First-principles data

[r2SCAN] K2NaPO4 [Pnma]: average volume per atom = 15.1 Å³/atom
[HSE06] Al2Si2O7 [C2/c]: average volume per atom = 10.6 Å³/atom
[r2SCAN] Al2Zr6N [Fm-3m]: average volume per atom = 19.4 Å³/atom
[r²SCAN+rVV10] GaAlSi6As2 [R3m]: average volume per atom = 21.1 Å³/atom
[r2SCAN] Ga2Ta4C [Fd-3m]: average volume per atom = 14.9 Å³/atom
[r²SCAN+D4] LiCuS [F-43m]: average volume per atom = 13.9 Å³/atom
[r²SCAN+rVV10] Ga3OCl5 [P-1]: average volume per atom = 25.6 Å³/atom
[r²SCAN+D4] Cu6AsSe [P4mm]: average volume per atom = 14.7 Å³/atom
[r²SCAN+rVV10] Hg2PoTe [P2/m]: average volume per atom = 34.3 Å³/atom
[r²SCAN+D4] Sb2TeS2 [Pnma]: average volume per atom = 27.9 Å³/atom
[r²SCAN+U] magnesium molybdate (MgMoO4) [P2_1/m]: average volume per atom = 13.2 Å³/atom [expt.: MgMoO4 (C2/m): volume = 13.23 Å³/atom (293 K, diffraction)]
[r2SCAN] Be3GeS5 [C222_1]: average volume per atom = 16.8 Å³/atom
[HSE06+D3] boron monosulfide (BS) [P6_3/mmc]: average volume per atom = 13.2 Å³/atom
[r2SCAN] perovskite GaErO3: average volume per atom = 10.8 Å³/atom
[r²SCAN+rVV10] ScSiS3 [R-3]: average volume per atom = 21.1 Å³/atom
[r²SCAN+rVV10] Sn3SrS4 [R3]: average volume per atom = 26.4 Å³/atom
[PBEsol] NiTaB2 [Pnma]: average volume per atom = 9.4 Å³/atom [expt.: volume = 9.58 Å³/atom (diffraction)]
[HSE06] Mg2SnTa2O9 [C2/c]: average volume per atom = 11.5 Å³/atom
[r2SCAN] dibarium trisilicate (Ba2Si3O8) [P2_1]: average volume per atom = 15.7 Å³/atom [expt.: volume = 15.67 Å³/atom (diffraction)]
[r²SCAN+rVV10] Cd4SiAs4 [P2_1]: average volume per atom = 24.4 Å³/atom
[r²SCAN+rVV10] GaLiGeSi4As2 [P3m1]: average volume per atom = 20.7 Å³/atom
[vdW-DF3-opt2] Nb2Ti2C3Cl2 [R3m]: average volume per atom = 13.4 Å³/atom
[r2SCAN] BiLaSr4Te4 [I4/m]: average volume per atom = 37.6 Å³/atom
[r²SCAN+rVV10] Bi2O5Te [Cmce]: average volume per atom = 16.1 Å³/atom [expt.: Bi2O5Te (Aem2): volume = 16.48 Å³/atom (diffraction)]